When intermetallic YFePt4 (P-6m2) is calculated with PBEsol, the mean atomic volume is 17 Å^3/atom.
We ran TPSS on a (110)-oriented surface of indium nitride (InN) (F-43m) (16.1 Å slab) and found that its valence band maximum below the vacuum level is 5.0 eV.
We ran r2SCAN on a (100)-oriented surface of tungsten molybdenum nitride WMoN (I-4m2) (6.3 Å slab) and found that its mean nearest-neighbour distance is 2.090 Å, its slab thickness between the outermost nuclei is 4.684 Å and its separation of the closest pair of atoms is 2.020 Å.
We ran PBEsol on a (11-20)-oriented surface of calcium nitride chloride (Ca2NCl) (P-3m1) (3.6 Å slab) and found that its conduction band minimum below the vacuum level is 0.7 eV.
When SnGeSSe (R3m) is calculated with PBEsol, the cell length a is 3.977 Å, the lattice constant c is 19.86 Å, the ρ_calc is 5.537 g/cm^3, the mean nearest-neighbour distance is 2.728 Å and the separation of the closest pair of atoms is 2.704 Å.
We ran PBEsol on Ti5C2N3 (I4/mmm) and found that its cell length a is 2.998 Å and its lattice constant c is 21.20 Å.
We ran PBEsol on a S substitutional on N (site 1 of 7) in Hf7ZrCN7 (P1) (1 out of 14) (remark: doubtful) and found that its substitution energy is 2.2 eV.
When a neutral F vacancy in alpha-quartz beryllium fluoride (P3_121) (27-atom supercell) is calculated with HSE06@PBE, the calculated largest energy gap near the Fermi level is 6.215 eV, the calculated energy gap between occupied and unoccupied states is 2.837 eV, the M_tot per cell is 1 μ_B and the largest on-site spin moment is 0.066 μ_B.
When a 2D sheet of Ca2CuO2Br2 (I4/mmm) (2-layer) is calculated with PBE+D3(BJ), the energy of cleavage is 0.4 J/m^2.
When a (010) surface slab of titanium monosilicide (TiSi) (~8 Å thick, outermost Ti replaced by Ta) is calculated with LDA, the density of states N(E) averaged over approximately EF ± 0.2 eV is 0.686 states/eV per atom.
We ran LDA on a (110) film of MnNi2Si (about 8 Å thick) and found that its density of states N(E) averaged over approximately EF ± 0.2 eV is 0.614 states/eV per atom, its spin polarisation near the Fermi level is -8.18 % and its largest on-site spin moment is 3.550 μ_B.
When a Ti2CN(110) slab (P4/mmm) (4.2 Å slab) is calculated with PBE (remark: doubtful: it includes the strain energy of another functional's geometry), the E_surf is 1.5 J/m^2.
When the (11-20) surface of geikielite (MgTiO3) (R-3) (7.6 Å film) is calculated with r2SCAN (remark: doubtful: it includes the strain energy of another functional's geometry), the E_surf is 1.5 J/m^2.
In experiments on GaSe (P-6m2), the ionisation energy is 5.4 eV (ultraviolet photoemission in ultrahigh vacuum). We ran rev-vdW-DF2 on a 2D sheet of gamma-gallium selenide (4-layer) (remark: doubtful) and found that its valence band maximum below the vacuum level is 5.4 eV.
When a neutral Si interstitial in Pd2Si (I4/mmm) (under +1.5% of biaxial strain in the (001) plane, 24-atom cell, Si-rich) is calculated with PET-OMat-S (machine-learned potential), the E_f is 1.4 eV.
We ran PBE+D3(BJ) on W4Se5Te3 (P3m1) and found that its cell length a is 3.354 Å and its lattice constant c is 26.28 Å.
When FeTeS (Pmn21) is calculated with r2SCAN, the harmonic mean of the directional hole effective masses is 0.597 m_0.
When Cd3InGaSnO8 (Cm) is calculated with LDA, the mixing energy relative to Cd3Ga2SnO8 and Cd3In2SnO8 in the Cm structure is -13.96 meV/atom.
When a neutral Ti antisite on the Ru site in CsCl-type TiRu (supercell of 32 atoms, under ruthenium-rich conditions) is calculated with PBEsol, the E_f is 3.3 eV.
When an intermetallic ScZrGa2(110) slab (Pmmm) (9.6 Å slab) is calculated with PET-OMAD-S (machine-learned potential), the E_surf is 1.4 J/m^2.
When Sn substituting for As (next to 3 Se and 3 Te) in As3SbSe3Te3 (P1) (1 in 9) is calculated with MACE-MPA-0+D3(BJ) (machine-learned potential), the substitution energy is -0.9 eV.
When SiSn (Amm2) is calculated with PBE, the calculated band gap Eg is 0.0 eV.
When TaMoS3Se (P3m1) is calculated with r²SCAN+D3(BJ), the cell length a is 3.281 Å and the lattice constant c is 12.41 Å.
When a beta-ditantalum nitride(10-10) slab (4.6 Å slab) is calculated with CHGNet 0.3.0 (machine-learned potential), the E_surf is 1.7 J/m^2.
We ran PBE on a (001)-oriented surface of iridium oxide (IrO2) (P4_2/mnm) (6.3 Å slab) (remark: doubtful: it includes the strain energy of another functional's geometry) and found that its E_surf is 2.2 J/m^2.
We ran PBEsol on a neutral Si antisite on the Ge site (site 8 of 15) in Ge15Si (Pm) (32-atom supercell) and found that its mean radial shift ⟨Δr⟩ of the defect's first neighbours (negative if inward) is -0.036 Å and its maximum host-atom displacement is 0.044 Å.
We ran HSE06@PBE on a (10-10)-oriented surface of indium aluminum oxide InAlO3 (P6_3/mmc) (11.3 Å slab) and found that its calculated band gap Eg is 3.0 eV.
When a (010)-oriented surface of yttrium scandium nitride YScN2 (C2/m) (8.3 Å slab) is calculated with PBE, the valence band maximum below the vacuum level is 2.5 eV.
We ran PBE on a neutral Mo vacancy (next to 8 Mo) in intermetallic TiMo6 (P-1) (supercell of 28 atoms, under titanium-rich conditions) (remark: doubtful: it includes the strain energy of another functional's geometry) and found that its E_f is 3.2 eV.
When a tetragonal STO(100) slab (5.5 Å slab) is calculated with rigid-ion Morse (force field) (remark: doubtful), the E_surf is 1.4 J/m^2.
When a Se substitutional on As (next to 3 Al and 1 Ga) in Ga4Al3BN4As4 (P3m1) (1 out of 8) is calculated with LDA, the density of states N(E) averaged over approximately EF ± 0.4 eV is 0.102 states/eV per atom.
When a rock-salt lutetium nitride(001) slab (7.0 Å slab) is calculated with TPSS (remark: doubtful: it includes the strain energy of another functional's geometry), the E_surf is 1.2 J/m^2.